DFT results

Compound & Symmetry & System & Theory & Remark & Calculated bandgap energy [eV] & measured \\
\hline
BaPd$_{2}$Al$_{5}$ & Immm, no. 71 & (100) slab, thickness t = 10.4 Å & HSEsol & - & 0.00 & - \\
Mg$_{4}$NiCu & P4/mcc, no. 124 & (101) slab, thickness t = 6.0 Å & HSE06 hybrid DFT & - & 0.00 & - \\
ZrPdIn$_{2}$ & P4/mmm, no. 123 & (110) slab, thickness t = 4.5 Å & HISS & - & 0.00 & - \\
BaAu2SnS4 & I222 & - & r2SCAN+SOC & - & 1.30 & - \\
VTaNbC$_{3}$ & I4mm, no. 107 & (110) slab, thickness t = 8.7 Å & vdW-DF2 & - & 0.00 & - \\
2H-WS$_{2}$ & - & 2D form, N = 2 layers & r2SCAN+D3(BJ) & - & 1.54 & WS2 (2H monolayer, P63/mmc): optical gap 2.02 eV (monolayer, film, 80 K, photoluminescence) \\
FePd$_{2}$S$_{2}$ & Ibam, no. 72 & - & DFT (PBEsol) & - & 0.00 & - \\
Mg$_{2}$BN$_{2}$Br & - & (010) thin film, ca. 10 Å thick & DFT (PBEsol) & - & 2.33 & - \\
YFeCrSi$_{2}$ & I-4m2, no. 119 & - & DFT (PBEsol) & - & 0.00 & - \\
CaTl$_{2}$I$_{4}$ & C2/m, no. 12 & (100) slab, thickness t = 19.6 Å & HSE06 hybrid DFT & doubtful: the cells may differ in a second way, such as a distortion that only some of them made, so their differences needn't come from the stated change & 3.53 & - \\
SrPd$_{5}$Bi$_{2}$ & Immm, no. 71 & (001) slab, thickness t = 5.7 Å & HSE06 hybrid DFT & - & 0.00 & - \\
CaIrIn4 & Pmma & (001) surface, 22.3 Å film & r2SCAN meta-GGA & - & 0.00 & - \\
Zr$_{3}$Ti$_{2}$N$_{5}$ & I4/mmm, no. 139 & - & r2SCAN+D3(BJ)-ATM & - & 0.00 & - \\
Ta4Nb3 & P6/mmm & - & PBEsol+DMFT & - & 0.00 & - \\
CaAl2Te4 & I422 & (100) surface, 16.0 Å film & DFT-LDA & - & 1.60 & - \\
BaCaSi & Pnma, no. 62 & (010) slab, thickness t = 12.5 Å & HSE06 hybrid DFT & - & 0.61 & - \\
RbInPo & Cmcm & - & HSE06 hybrid DFT & - & 0.00 & - \\
Ba$_{2}$CdAsBi & Cmc2$_{1}$, no. 36 & (100) slab, thickness t = 4.7 Å & r2SCAN meta-GGA & - & 1.06 & - \\
Ba2CuO3 & Immm & (100) surface, 5.6 Å film & HSE06 hybrid DFT & - & 0.00 & - \\
SrCa$_{2}$Nb$_{3}$O$_{9}$ & P-3m1, no. 164 & - & r2SCAN meta-GGA & - & 0.00 & - \\
SrScAs & P4/nmm, no. 129 & (100) slab, thickness t = 14.9 Å & r2SCAN+D3(BJ)-ATM & - & 0.00 & - \\
Bi3AsS3 & P21/m & (010) surface, 6.2 Å film & HISS & - & 0.41 & - \\
Li$_{2}$TlAsS$_{4}$ & I-42m, no. 121 & - & rev-vdW-DF2 & - & 1.33 & - \\
RuRh$_{2}$Pt & I4/mmm, no. 139 & - & OFR2 & - & 0.00 & - \\